PET-OMat-S (machine-learned potential) gives ordered BaVNiAs1.5P0.5 (No. 5) an energy of formation of -0.74 eV per atom.
MS-B86bl gives an As-for-Mn substitution (As_Mn) in full-Heusler Co2MnSi (1/8 substitution) a density of states within about 0.4 eV of the Fermi level of 0.276 states/eV per atom, a spin polarisation near the Fermi level of 95.79 %, a net spin moment of the cell of 38 μB and a largest spin moment on one atom of 3.165 μB.
HSE03 predicts that a neutral missing Au atom (v_Au) (site 3 of 3) in Ga3Au4MgCa2 (No. 115) (30-atom supercell) has a density of states within about 0.4 eV of the Fermi level of 0.391 states/eV per atom.
HSE predicts that a Cd-for-Ga substitution (Cd_Ga) in Ga2YLa (No. 123) (1/16 substitution) has a density of states within about 0.4 eV of the Fermi level of 0.423 states/eV per atom.
mBEEF gives Nb4Pb2Sr2BaO15 (No. 156) (remark: doubtful) a hole mass (harmonic mean over directions) of 1.909 m_e.
DFT-LDA gives a two-dimensional crystal of SnSe (No. 11) (2L) (remark: doubtful: the cells may differ in a second way, such as a distortion that only some of them made, so their differences needn't come from the stated change) an ionization potential of 4.50 eV. As measured, SnSe (orthorhombic (GeS-type, Pnma)) has an ionisation energy of 4.92 eV ((100) face, XPS secondary cut-off).
HSE gives a two-dimensional crystal of NbInO3 (No. 148) (2L) an electron affinity of 3.09 eV.
r²SCAN gives a neutral missing Al atom (v_Al) (site 1 of 5) in Al9CoMo2 (No. 1) (36-atom supercell) a density of states within about 0.4 eV of the Fermi level of 0.474 states/eV per atom.
HSE predicts that a Ni-for-Pd substitution (Ni_Pd) (next to 4 La and 8 Pd) in BiPd6La (No. 123) (1/24 substitution) has a substitution energy of 1.33 eV.
TM gives Mo substituting for Ta in K2TaRuO6 (Fm-3m) (1 in 4) (remark: not the ground state; doubtful) a density of states within about 0.4 eV of the Fermi level of 0.319 states/eV per atom, a spin polarisation near the Fermi level of 13.33 %, a net spin moment of the cell of 6.994 μB and a largest spin moment on one atom of 1.168 μB.
HISS predicts that Ti3Mo3Al2 (R32) has a calculated band gap of 0.00 eV.
HSE gives anti-PbCl2-type Cs2S (0 1 0) (13.2 Å thick film) an electron affinity of 0.94 eV.